Calculated properties

With HSE06, we obtain for Sr5Nb4O15 (P-3c1) a calculated least direct gap of 4.42 eV. Measurements on Sr5Nb4O15 (P-3c1) find an optical gap of 4.04 eV (at an unstated temperature, from the onset of diffuse reflectance, on a powder).
With HSE06, we obtain for Ba3SrTa2O9 (P63/mmc) a calculated least direct gap of 5.55 eV, a calculated band gap with spin-orbit coupling of 5.51 eV, a density of 6.69 g/cm³ and an energy above competing phases of 18 meV/atom.
With HSE06, we obtain for Rb2PtC2 (P-3m1) a calculated least direct gap of 1.79 eV.
Calculations on Na5BaI7 (Cmcm) with HSE06 yield a calculated least direct gap of 4.53 eV and a calculated band gap with spin-orbit coupling of 4.04 eV.